Computed values

formula, case, method, volume per atom [Å^3/atom], expt.
delafossite PrCuO2, +2% uniaxial strain along [1-100], PET-OMat-S (machine-learned potential), 18.0, unstrained PrCuO2 (R-3m): volume = 17.34 Å³/atom (diffraction)